Simulation summary

| Crystal | Symmetry | measured | Functional | Formation energy from the elements [eV per atom] |
|---|---|---|---|---|
| rhombohedral Y₂PS | R3̄m | - | r2SCAN | -2.1 |
| rhombohedral Ba₂NiGa | R3m | - | r2SCAN+rVV10 | -0.2 |
| monoclinic Pd₈AuTe₂ | C2/m | - | r2SCAN | -0.2 |
| TiV3N4 | Pm-3m | - | r2SCAN | -1.4 |
| hexagonal Ti₅Ge₃ | P6₃/mcm | formation enthalpy -558.4 kJ/mol, or -0.7234 eV/atom (powder, 298 K, Knudsen effusion mass spectrometry) | r2SCAN | -0.8 |
| monoclinic Ba₃SrCa₂W₂O₁₂ | Pm | - | r2SCAN+rVV10 | -3.1 |
| CaBiTaO5 | P21 | - | r2SCANh | -2.7 |
| tetragonal SrAg₆Si₂ | P4/mmm | - | r2SCAN | -0.1 |